formula & symmetry & system & method & remark & result & experiment \\
\hline
LN-type TiZnO3 & - & - & HSE06+BSE & - & Eb (lowest direct exciton) 0.470 eV; RI at 589 nm (incl. excitons) 2.477 & - \\
Ba4Cu4TeSSe4 & P-1 & - & MACE-MPA-0 (machine-learned potential) & - & ΔHf -1.09 eV/atom & - \\
monoclinic C21H12OSe2 & P2/c, No. 13 & - & HSE06+D3(BJ) & - & effective mass of electrons 3.04 m_0 & - \\
monoclinic Mg4Ba2Si3GeO14 & Pm, No. 6 & - & GGA-PBEsol & - & average volume per atom 14.4 Å3/atom & - \\
TiRhCoCu & F-43m & - & GGA-PBEsol & - & ΔHf -0.31 eV/atom & - \\
monoclinic Pb3SeSI2 & Cm, No. 8 & - & GGA-PBEsol & - & hole effective mass (harmonic mean over directions) 0.385 m_0 & - \\
tetragonal AlAuS2 & P42/m, No. 84 & - & HLE16 & - & orientationally averaged electronic relative permittivity εr,∞ 3.116; isotropically averaged refractive index n(λ → ∞) 1.765; optical anisotropy Δn (ne − no) 0.004 & - \\
Pt5Zn3 & Cmmm & +1% uniaxial strain along [001] & MACE-MPA-0 (machine-learned potential) & - & strain energy 0.607 meV/atom; uniaxial stress (tension positive) 1.325 GPa & - \\
orthorhombic SbNO2F6 & Cmmm, No. 65 & - & r²SCAN50 & - & calculated band gap Eg 10.21 eV & - \\
orthorhombic Tl3Ti2 & Fdd2, No. 43 & - & PET-OMat-S (machine-learned potential) & - & bulk modulus 64 GPa & - \\
trigonal Pt2Li7 & P-31m, No. 162 & - & HSE & without LO-TO splitting & highest phonon wavenumber at q = 0 (without LO–TO splitting) 439 cm⁻¹ & - \\
tetragonal Al3NiRhPt & P4mm, No. 99 & [110] axis strained uniaxially by -1.2% & v2-sregTM & - & density of states within about 0.2 eV of the Fermi energy 0.331 states/eV per atom & - \\
hexagonal Al6Ba5 & P-6m2, No. 187 & - & GGA-PBEsol & - & C33 60.74 GPa; C44 12.78 GPa; polycrystalline Poisson's ratio ν (Hill average) 0.250; longitudinal acoustic velocity (polycrystalline average) 3.627 km s⁻¹; transverse elastic wave velocity in the polycrystal 2.095 km s⁻¹; elastic-constant Debye temperature TD 220.6 K & - \\
monoclinic GaAlO3 & C2/c, No. 15 & at the lattice parameters of ScGaO3 & HSE & - & calculated minimum direct energy gap 3.607 eV & GaAlO3 (alloy, R-3c): band gap = 6.45 eV (film, XPS energy-loss onset) \\
rhombohedral Bi2S2Se & R-3m, No. 166 & - & DFT-LDA & - & ΔHf -0.45 eV/atom & - \\
CaPt6B2 & P6/mmm & at 3 GPa & r²SCAN & - & lattice parameter along the a axis 5.528 Å; c-axis length 5.464 Å; ρ 14.15 g/cm³; average nearest-neighbor distance 2.228 Å; smallest first-neighbour distance of platinum 2.123 Å; longest Pt bond length in the first coordination shell 2.123 Å & - \\
monoclinic Sc3La3P2As3Sb & Cm, No. 8 & - & r²SCAN & doubtful: it includes the strain energy of another functional's geometry & ΔHf -1.53 eV/atom & - \\
tetragonal MnLaSiN & P4/nmm, No. 129 & [001] axis strained uniaxially by -3.6% & HSE & - & magnetization M 0.71 μB per atom & - \\
monoclinic ZnMg3Ge8O20 & Pm, No. 6 & - & GGA-PBEsol & - & onset energy of strong light absorption (abs. coeff. 10/μm) 4.223 eV; R at 589 nm 12.25 %; refractive index n (λ = 589 nm) 2.077; k at 589 nm 0.000; refractive index n (λ = 193 nm) 2.183; k at 193 nm 0.554 & - \\
C18H4F4N4S4 & P-1 & at 2 GPa & HSE06+D3 & - & calculated band gap Eg 1.78 eV & - \\
monoclinic Mg4YLaCa2Si4 & C2/m, No. 12 & - & r²SCAN & - & average volume per atom 22.6 Å3/atom & - \\
VTiMoS6 & P3m1 & - & r²SCAN+rVV10 & - & average volume per atom 18.3 Å3/atom & - \\
tetragonal AgCu2Sb & P4/mmm, No. 123 & - & HSE & without LO-TO splitting & highest phonon wavenumber at q = 0 (without LO–TO splitting) 158 cm⁻¹ & - \\
TaNbW4Mo2 & P-4m2 & - & r²SCAN & - & density of states within about 0.2 eV of the Fermi energy 0.391 states/eV per atom & - \\
cubic GaLi3N2 & Ia-3, No. 206 & - & SG4 & - & hole effective mass (harmonic mean over directions) 0.674 m_0 & - \\
cubic NbSe2 & Pa-3, No. 205 & - & r²SCAN+D3(BJ) & - & ΔHf -0.55 eV/atom & - \\
tetragonal Rh8Ge & I4/mmm, No. 139 & (110) in-plane biaxial strain of -1.5% & r²SCAN & - & lattice strain Δd/d0 of the (110) planes 2.051 % & - \\
orthorhombic AlW5Ti6 & Immm, No. 71 & - & r²SCAN & - & lattice parameter along the a axis 4.546 Å; lattice parameter b 6.322 Å; c-axis length 13.37 Å; ρ 10.66 g/cm³; average nearest-neighbor distance 2.678 Å; smallest first-neighbour distance of aluminum 2.809 Å & - \\
Ta3Cu4 & I4/mmm & - & MACE-MPA-0 (machine-learned potential) & - & min. optical phonon freq. at Γ (imag. as negative) 51.47 cm⁻¹ & - \\
orthorhombic SnGe3Te4 & Pmmm, No. 47 & - & MACE-MPA-0 (machine-learned potential) & - & ΔHf -0.14 eV/atom & - \\
tetragonal Sn2SiGeO8 & I-4m2, No. 119 & - & DSH & - & calculated minimum direct energy gap 4.721 eV & - \\
tetragonal Hf2TiLiO6 & I4/m, No. 87 & - & DFT-LDA & - & density of states within about 0.2 eV of the Fermi energy 0.404 states/eV per atom & - \\